Computed values

[PET-MAD-S 1.6 (machine-learned potential)] ZnBi [Pbca]: average volume per atom = 26.9 Å³ per atom; vs experiment: ZnBi (P63mc): volume 33.44 Å³/atom (diffraction)
[PBEsol] AlGaIn2P4 [P-4m2, no. 115], +0.5% biaxial strain parallel to (001): average volume per atom = 22.8 Å³ per atom
[rev-vdW-DF2] GaP [P63/mmc], at 3 GPa: average volume per atom = 21.7 Å³ per atom; vs experiment: GaP (F-43m) at ambient pressure: volume 20.24 Å³/atom (diffraction)
[SevenNet-l3i5+D3(BJ) (machine-learned potential)] YLiH2F2 [R3m]: average volume per atom = 13.6 Å³ per atom
[PET-MAD-S 1.6 (machine-learned potential)] cubic perovskite HfCaO3, 1.5 GPa: average volume per atom = 13.4 Å³ per atom
[r2SCAN+D3(BJ)] Sn5MgO6 [P4mm], -0.8% biaxial strain in the (001) plane: average volume per atom = 17.1 Å³ per atom
[PBEsol] rutile (TiO2), -1% axial strain in the [100] direction: average volume per atom = 10.3 Å³ per atom; vs experiment: unstrained TiO2 (P42/mnm): volume 10.41 Å³/atom (diffraction)
[PET-OMat-S (machine-learned potential)] Al6CuIr [P-6m2, no. 187]: average volume per atom = 15.7 Å³ per atom